DFT results

We ran r2SCANh on Na2PdH2 (I4/mmm) and found that its calculated density is 3.65 g cm⁻³.

We ran r2SCAN+rVV10 on hexagonal Pd$_{2}$As and found that its mean atomic volume is 15.4 Å³/atom. When Pd2As (Cmc21) is measured, the volume is 14.98 Å³/atom (diffraction).

We ran r²SCAN on KAuH$_{6}$ (R$\bar{3}$m, no. 166) and found that its theoretical lowest direct bandgap is 4.38 eV.

We ran PBE on perovskite RbVF$_{3}$ and found that its maximum on-site magnetic moment is 2.23 Bohr magnetons, its saturation magnetization is 0.00 T and its FM stabilisation energy against the most favourable competing order is -55 meV per magnetic atom.

We ran PBE on Lu4Os7Ge6 (Im-3m) and found that its mean atomic volume is 16.8 Å³/atom.

When ordered TlBr$_{0.5}$Cl$_{0.5}$ (R$\bar{3}$m, no. 166) is calculated with G0W0@r2SCAN (with r2SCAN's spin-orbit coupling added), the theoretical E$_{g}$^dir (G0W0+SOC) is 3.68 eV and the theoretical direct QP gap minus fundamental QP gap (G_0W_0, SOC included) is 0.00 eV.

When LuMg$_{2}$TaN$_{4}$ (P4$_{1}$22, no. 91) is calculated with G0W0@r2SCAN (with r2SCAN's spin-orbit coupling added), the theoretical E$_{g}$^dir (G0W0+SOC) is 1.66 eV and the theoretical direct QP gap minus fundamental QP gap (G_0W_0, SOC included) is 0.00 eV.

When Y$_{2}$Ni$_{3}$Ge$_{3}$Si$_{2}$ (C2, no. 5) is calculated with r²SCAN, the calculated density is 6.62 g cm⁻³, the E$_{hull}$ (compound itself excluded from the hull) is 39 meV/atom, the atomisation energy per atom is 5.02 eV atom⁻¹ and the N(E$_{F}$) is 0.24 per eV per atom.

When Li$_{4}$GeO$_{4}$ (Cmcm, no. 63) is calculated with r²SCAN, the mean atomic volume is 9.5 Å³/atom. In experiments on it, the volume is 9.60 Å³/atom (diffraction).

We ran r²SCAN on YGe$_{3}$ (Cmcm, no. 63) and found that its mean atomic volume is 20.7 Å³/atom.

When BiSb$_{2}$O$_{4}$Cl (P4/mmm, no. 123) is calculated with r2SCAN+rVV10, the net spin moment is 0.00 Bohr magnetons per atom.

We ran r2SCAN+U on CoFe$_{5}$O$_{8}$ (F$\bar{4}$3m, no. 216) and found that its theoretical E$_{gap}$ is 0.20 eV.

When RuRh$_{3}$Pd$_{6}$ (P3m1, no. 156) is calculated with PBE, the calculated density is 11.75 g cm⁻³, the E$_{hull}$ (compound itself excluded from the hull) is 33 meV/atom, the atomisation energy per atom is 4.59 eV atom⁻¹ and the N(E$_{F}$) is 1.91 per eV per atom.

When WOsB (C2/m, no. 12) is calculated with r²SCAN, the bulk modulus B$_{0}$ is 357 GPa.

When Fe$_{3}$AlO$_{6}$ (R$\bar{3}$, no. 148) is calculated with r²SCAN, the maximum on-site magnetic moment is 3.84 Bohr magnetons, the saturation magnetization is 0.00 T and the FM stabilisation energy against the most favourable competing order is -300 meV per magnetic atom.

We ran r2SCAN+U on CaNi$_{4}$O$_{8}$ (R$\bar{3}$m, no. 166) and found that its calculated density is 4.32 g cm⁻³ and its E$_{hull}$ (compound itself excluded from the hull) is 15 meV/atom.

When Cd6FeO8 (I4/mmm) is calculated with r2SCAN+U, the net spin moment is 0.27 Bohr magnetons per atom.

We ran r²SCAN on Pt7ZnSi (Amm2) and found that its E$_{f}$ is -0.42 eV atom⁻¹.

We ran r2SCAN+rVV10 on CsTl$_{4}$BrF$_{4}$ (P4mm, no. 99) and found that its E$_{f}$ is -1.82 eV atom⁻¹.

We ran r²SCAN on TaFeB (P-62m) (no spin) and found that its calculated density is 12.74 g cm⁻³, its atomisation energy per atom is 6.77 eV atom⁻¹ and its N(E$_{F}$) is 0.60 per eV per atom.

We ran r²SCAN on Ba$_{2}$AuAs (P2$_{1}$/m, no. 11) and found that its net spin moment is 0.00 Bohr magnetons per atom.

We ran r2SCAN+rVV10 on BaSbO$_{2}$(OH)$_{3}$ (P1, no. 1) and found that its net spin moment is 0.00 Bohr magnetons per atom.

We ran r2SCAN+U on CoMoCl$_{6}$ (C2, no. 5) and found that its mean atomic volume is 25.7 Å³/atom.

When La$_{2}$O$_{2}$(OH)F (P1, no. 1) is calculated with r2SCAN+rVV10, the mean atomic volume is 14.8 Å³/atom.

When ordered AuBr$_{0.75}$Cl$_{0.25}$ (Imm2, no. 44) is calculated with r2SCAN+D4, the net spin moment is 0.00 Bohr magnetons per atom.

When NiRh (I4$_{1}$/amd, no. 141) is calculated with r²SCAN, the E$_{f}$ is 0.03 eV atom⁻¹.

When Ca2Pt2AlH2 (C2/c) (no spin) is calculated with r²SCAN, the E$_{f}$ is -0.84 eV atom⁻¹.

We ran r2SCAN+U on Sr$_{5}$Y$_{2}$Mn$_{2}$O$_{10}$ (R$\bar{3}$m, no. 166) and found that its mean atomic volume is 15.3 Å³/atom.

When PtSnF$_{8}$ (C2, no. 5) is calculated with r2SCAN+rVV10, the theoretical E$_{gap}$ is 2.72 eV.

We ran r2SCAN+D4 on PO$_{2}$Cl$_{3}$ (P2$_{1}$, no. 4) and found that its lattice energy is 67.9 kJ/mol.

We ran PBE on YFe$_{4}$Ge$_{2}$ (Pnnm, no. 58) and found that its mean atomic volume is 14.6 Å³/atom.

We ran r2SCAN+rVV10 on RbTlSe (P3m1, no. 156) and found that its calculated density is 5.65 g cm⁻³ and its atomisation energy per atom is 2.81 eV atom⁻¹.